| Crystal | Space group | System | observed | Theory | Computed smallest direct gap [eV] |
|---|---|---|---|---|---|
| TlBiS2 | R-3m | - | band gap 0.4 eV | HSE06@PBE | 0.905 |
| Ba2HfO4 | I4/mmm | - | - | HSE06@PBE | 5.174 |
| magnesium germanium nitride | P3m1, #156 | (112̄0) facet, d_slab = 9.6 Å | MgGeN2 (Pna21): band gap 4.28 eV (film, optical transmittance) | PBE0@PBE | 2.780 |
| BZO | I4/mcm, #140 | (1 0 0) facet, d_slab = 9.0 Å | bulk BaZrO3 (cubic perovskite, Pm-3m): smallest direct gap 4.86 eV (UV-visible transmittance) | r2SCAN | 4.173 |
| CdHgAsI | R3m, #160 | (112̄0) facet, d_slab = 8.9 Å | - | LDA | 1.139 |
| CdZrN₂ | R3̄m, #166 | - | - | HSE06@PBE | 3.535 |
| tetragonal AIS | - | (1 1 0) facet, d_slab = 8.4 Å | bulk AgInS2 (I-42d): band gap 1.87 eV (300 K) | HSE06@PBE | 2.131 |
| orthorhombic magnesium silicon nitride | Pna2₁, #33 | - | MgSiN2 (Pna21): smallest direct gap 6.35 eV (film, optical transmittance) | LAK | 5.392 |
| GaAlBi₂ | P3m1, #156 | (112̄0) facet, d_slab = 11.2 Å | - | PBE | 0.471 |
| lead(II) sulfite | P2₁/m, #11 | (0 1 0) facet, d_slab = 8.0 Å | - | HSE06@PBE | 3.703 |
| silver cobaltite | R3̄m, #166 | - | - | LDA | 0.376 |
| SnSiO4 | Cmmm | - | - | PBE0@PBE | 4.759 |